{"compound": "TlCl", "space_group": "Pm-3m", "method": "vdW-DF-cx", "energy of formation [eV/atom]": -1.1, "experiment": "formation enthalpy -48.6 kcal/mol (298 K)"}
{"compound": "spinel MnCr2S4", "space_group": "Fd-3m", "method": "MS2", "spin moment of Mn [μB]": 4.06, "spin moment of Cr [μB]": 2.58, "experiment": "ordered moment 4.7 μB (for Mn, at 4.2 K, by neutron diffraction), ordered moment 3 μB (powder, for Cr, 4.2 K, neutron diffraction)"}